First-principles data

Al2PCl (space group R-3m) was studied in DFT-r2SCAN, where its calculated band gap E_g equals 0.00 eV.
LiGaNCl (space group R3m) (in the unit cell of LiInNCl) was studied in PBE+D3(BJ), where its calculated minimum vertical band gap equals 0.728 eV.
Within DFT-PBE, barium manganese tetrafluoride (space group Cmc2₁) (in the unit cell of BaCuF₄) is found to have a magnetic moment per atom of 0.83 μ_B/atom.
Ge₃SiO₈ (space group P2) ((001) in-plane biaxial strain of -1%) was studied in DFT-PBE, where its E_strain equals 2.768 meV atom⁻¹ and its mean in-plane stress σ_∥ (positive = tensile) equals -4.559 GPa.
Ga₇AlAs₈ (space group P4̄m2) was studied in DFT-PBEsol (remark: without LO-TO splitting), where its highest-frequency Γ mode without LO–TO splitting equals 380 1/cm.
Within PBE+D3(BJ), montroydite (HgO) (space group Pnma) (+2.25% shear strain between [001] and [100]) (remark: doubtful) is found to have an electron effective mass of 1.25 m_0.
Al₃BN₄ (space group P3m1) was studied in DFT (LDA), where its cell length a equals 2.963 Å, its c equals 9.578 Å, its mass per unit volume equals 3.370 g/cc, its mean NN distance equals 1.745 Å, its min. B–1NN distance equals 1.507 Å and its distance from B to its farthest first-shell neighbor equals 1.507 Å.
Within DFT (LDA), TaTi₂NbO₈ (space group Pmmm) is found to have a N(E) within ~0.4 eV of E_F of 0.586 states/eV per atom and a largest local magnetic moment (spin contribution) of 0.009 μB.
AlGaO₃ (space group R3c) was studied in DFT-PBEsol, where its atomic volume equals 9.1 Å³/atom.
Within rigid-ion Morse (force field), Mg₂SnGeO₆ (space group Cm) ((100) in-plane biaxial strain of +0.8%) is found to have an E_strain of 0.916 meV atom⁻¹ and a mean in-plane stress σ_∥ (positive = tensile) of 1.520 GPa.
Within DFT-PBEsol, Li3As (space group P63/mmc) is found to have a softest optical mode frequency at q = 0 (negative if unstable) of 83.63 1/cm.
Within DFT-PBEsol, Cu₂SSe (space group P3m1) ((100) in-plane biaxial strain of -1%) is found to have a c of 16.74 Å, a mass per unit volume of 5.650 g/cc, a mean NN distance of 2.280 Å, a min. Cu–1NN distance of 2.261 Å, a distance from Cu to its farthest first-shell neighbor of 2.826 Å and a (100) out-of-plane strain of 1.344 %.
Within DFT-PBEsol, Pt₃NiAl₄ (space group R3) (remark: doubtful) is found to have a N(E) within ~0.2 eV of E_F of 0.195 states/eV per atom.
Within DFT-PBEsol, SiGe2N4 (space group I-42d) (-1.5% biaxial strain in the (001) plane, other dimensions held) is found to have an E_strain of 7.555 meV atom⁻¹ and a mean in-plane stress σ_∥ (positive = tensile) of -7.398 GPa.
Cs₂CdPbBr₆ (space group Fm3̄m) ((001) in-plane biaxial strain of -2%) was studied in DFT-PBE, where its calculated band gap E_g equals 1.67 eV.
ScAlN2 (space group P-3m1) was studied in DFT (LDA) (remark: doubtful: it includes the strain energy of another functional's geometry), where its E_f equals -1.91 eV/atom.
Rb₃PdMnO₄ (space group Cmcm) was studied in DFT-r2SCAN, where its largest local magnetic moment (spin contribution) equals 3.610 μB.
fcc nickel (alternating spin-up and spin-down (111) planes) was studied in DFT (LDA) (remark: doubtful: it includes the strain energy of another functional's geometry), where its total energy relative to the FM-initialised calculation equals 43.00 meV per Ni atom.
Zn₅Sn (space group R32) was studied in PET-MAD-S 1.6 (machine-learned potential), where its atomic volume equals 17.7 Å³/atom.
Ga₂AlInSb₄ (space group Pmm2) (uniaxially strained by +1.5% along [010]) was studied in DFT-PBE, where its cell length a equals 4.470 Å, its length of lattice vector b equals 18.35 Å, its c equals 6.236 Å, its mass per unit volume equals 4.989 g/cc, its mean NN distance equals 2.728 Å and its min. Ga–1NN distance equals 2.698 Å.
Within DFT-r2SCAN, Sr₄Fe₄O₁₁ (space group Cmmm) (uniaxially strained by -3% along [001]) is found to have a magnetic moment per atom of 0.92 μ_B/atom.
4H-carborundum (space group P6₃mc) was studied in DFT-PBEsol, where its orientationally averaged electronic relative permittivity ε_r,∞ equals 7.221. Experimentally, it has an electronic permittivity of 6.78 (4H, along c).
InGa₇Se₈ (space group P3m1) (applied [11̄00]–[0001] shear of +3.6%) was studied in RPBE+D3, where its m_h* (harmonic average over directions) equals 0.275 m_0.
CaFeSi (space group P6₃/mmc) was studied in DFT-PBE, where its atomic volume equals 19.5 Å³/atom.
Sc2GeSiO7 (space group Cm) (+0.8% biaxial strain in the (001) plane) was studied in rigid-ion Morse (force field), where its atomic volume equals 12.2 Å³/atom.
FeB-type hafnium monosilicide (space group Pnma) was studied in DFT-PBEsol, where its cell length a equals 6.825 Å, its length of lattice vector b equals 3.759 Å, its c equals 5.201 Å, its mass per unit volume equals 10.28 g/cc and its mean NN distance equals 2.567 Å. In the lab, HfSi (Pnma) shows a = 6.889, b = 3.772, c = 5.223 Å (diffraction, on the paper's own axes) and a density of 10.27 g/cm³ (FeB type).
Within DFT-PBEsol, K₂BiCPO₇ (space group P2₁/m) (uniaxially strained by +3% along [100]) is found to have an electron effective mass of 1.11 m_0.
copper monochloride (space group Fm3̄m) was studied in GFN1-xTB (tight binding), where its calculated minimum vertical band gap equals 1.769 eV. Measurements on CuCl (F-43m) find a band gap of 3.4 eV.
A 2D sheet of Hf₂N₂FBr was studied in DFT-PBEsol (remark: doubtful), where its E_vac − E_VBM equals 6.36 eV.
Within LAK, Li₈HfO₆ (space group R3̄) is found to have a calculated band gap E_g of 6.22 eV.
Sr₂BiNbO₆ (space group P4/mmm) was studied in MACE-MPA-0 (machine-learned potential), where its softest optical mode frequency at q = 0 (negative if unstable) equals -174.6 1/cm.
ZrGeSi₂O₈ (space group I4̄) was studied in DFT-PBEsol (remark: doubtful), where its m_h* (harmonic average over directions) equals 1.285 m_0.